Simulation summary

1. otavite (CdCO3) (R-3c): revPBE elastic stiffness coefficient c33 86.9 GPa, elastic stiffness coefficient c44 24.8 GPa, elastic stiffness coefficient c66 35.7 GPa
2. gray As (R-3m): HSE06+D3 elastic stiffness coefficient c33 68.3 GPa, elastic stiffness coefficient c44 72.4 GPa, elastic stiffness coefficient c66 65.8 GPa [expt.: C33 = 59.11 GPa (295 K, quoted from Pace et al.), C44 = 22.5 GPa (single crystal, ultrasonic pulse echo), C66 = 50 GPa (single crystal, ultrasonic pulse echo)]
3. rhombohedral B6O (R-3m): BLYP elastic stiffness coefficient c33 447 GPa, elastic stiffness coefficient c44 181 GPa, elastic stiffness coefficient c66 234 GPa
4. kagome Bi5CsTi3: DFT-PBEsol elastic stiffness coefficient c33 19.6 GPa, elastic stiffness coefficient c44 10.7 GPa, elastic stiffness coefficient c66 25.4 GPa
5. cubic NZr: optB86b-vdW elastic stiffness coefficient c33 565 GPa, elastic stiffness coefficient c44 118 GPa, elastic stiffness coefficient c66 118 GPa [expt.: C44 = 138 GPa (295 K, neutron scattering)]
6. spinel FeO4V2: DFT-r2SCAN elastic stiffness coefficient c33 285 GPa, elastic stiffness coefficient c44 71.6 GPa, elastic stiffness coefficient c66 71.6 GPa
7. tetragonal O4SiZr (I4_1/amd): r2SCAN+D4 elastic stiffness coefficient c33 484 GPa, elastic stiffness coefficient c44 111 GPa, elastic stiffness coefficient c66 48.9 GPa [expt.: C33 = 489.6 GPa (zircon), C44 = 113.6 GPa (zircon, single crystal, set iii of three), C66 = 48.2 GPa (zircon)]
8. DyVO4 (I41/amd): DFT-PBE elastic stiffness coefficient c33 299 GPa, elastic stiffness coefficient c44 44.9 GPa, elastic stiffness coefficient c66 18.4 GPa [expt.: C66 = 15 GPa (tetragonal I4_1/amd, 298 K, Brillouin scattering)]
9. L12 Rh3Zr: MS2 elastic stiffness coefficient c33 366 GPa, elastic stiffness coefficient c44 164 GPa, elastic stiffness coefficient c66 164 GPa
10. corundum-type Ti2O3 (R-3c): r2SCAN+D4 elastic stiffness coefficient c33 322 GPa, elastic stiffness coefficient c44 113 GPa, elastic stiffness coefficient c66 99.6 GPa
11. benitoite (BaO9Si3Ti): vdW-DF3-opt2 elastic stiffness coefficient c33 212 GPa, elastic stiffness coefficient c44 54.9 GPa, elastic stiffness coefficient c66 59.4 GPa
12. eulytite (Bi4O12Si3): revTPSS elastic stiffness coefficient c33 138 GPa, elastic stiffness coefficient c44 50.6 GPa, elastic stiffness coefficient c66 50.6 GPa